[SevenNet-l3i5 (machine-learned potential)] Pb2TiVO6 (lead titanium vanadium oxide) (#123): single-crystal elastic constant C44 = 78.50 GPa, VRH Poisson's ratio = 0.314, longitudinal wave speed cL in a polycrystal = 5.590 km/s, isotropic aggregate VS = 2.912 km/s, Debye temperature derived from elastic moduli = 419.6 K
[PET-OMat-S (machine-learned potential)] ordered Cd0.5Zn0.5Te (#156): lowest q = 0 optical phonon frequency ν_opt (minus sign if imaginary) = 34.03 cm^-1
[r2SCAN meta-GGA] ordered In0.5Ga0.5Se0.25Te0.75 (#42): calculated Eg = 0.47 eV
[DFT (PBEsol)] CO2 (#227): volume = 10.5 Å^3/atom; vs experiment: CO2 (Pa-3): volume 14.82 Å³/atom (150 K, diffraction)